First-principles data

According to LDA, MgAl2O4 spinel in Fd-3m has an atomic volume of 9.3 Å3/atom. When it is measured, the volume is 9.42 Å³/atom (diffraction).
At the PET-OMAD-S (machine-learned potential) level, zinc orthostannate in #55 (biaxially strained by -0.5% in the (001) plane) shows an atomic volume of 11.5 Å3/atom.
At the PBE level, VCoSi in #62 shows a highest spin moment of any atom of 0.000 μB.
At the PBEsol level, a free-standing 2D crystal of rhodium dioxide (+1% in-plane biaxial strain) shows an electronic density of states near the Fermi level (within about 0.2 eV) of 0.952 states/eV per atom, an energy difference ΔE with respect to the unstrained lattice of 2.880 meV/atom and an average in-plane stress (tensile positive) of 1.842 N/m.